Simulation summary

Measurements on InP (F-43m) find a volume of 25.41 Å³/atom (diffraction). hexagonal InP (indium phosphide) (P6<sub>3</sub>/mmc) was studied in PET-OMAD-S (machine-learned potential), where its volume equals 20.7 Å³/atom.